Computed values

[HSE06] VSn3S4Te4 (C2): magnetic moment per atom = 0.1 μ_B/atom
[PBEsol] calcite-type InBO3: mean atomic volume = 10 Å3/atom; vs lab value: volume 10.36 Å³/atom (296 K, diffraction)
[r2SCAN+rVV10] A15 V3Co, -3% uniaxial strain parallel to [001]: near-Fermi-level density of states (DOS, window half-width ≈ 0.2 eV) = 0.653 states/eV per atom, strain energy per atom = 14.63 meV atom⁻¹, σ (uniaxial, tension positive) = -12.76 GPa
[SCAN0] ZnTiF6 (No. 148): calculated direct band gap = 7.574 eV
[PBEsol+DMFT] Pt3Pd5 (No. 119): maximum long-time d-shell magnetic moment in the paramagnetic phase = 0.088 μ_B, largest instantaneous d-electron local moment = 0.766 μ_B, mass enhancement factor = 1.091
[r2SCAN] CaO (No. 186): median photon energy hν for optical transitions = 8.312 eV
[RPA@r2SCAN] MgInF5 (No. 71) (remark: doubtful: it includes the strain energy of another functional's geometry): E_f = -3.1 eV/atom
[PET-MAD-S 1.6 (machine-learned potential)] Mg4Au3Sb (No. 139) (remark: doubtful: it relaxed to a cell whose proportions differ from the given one's by over 8%): K_0 = 66 GPa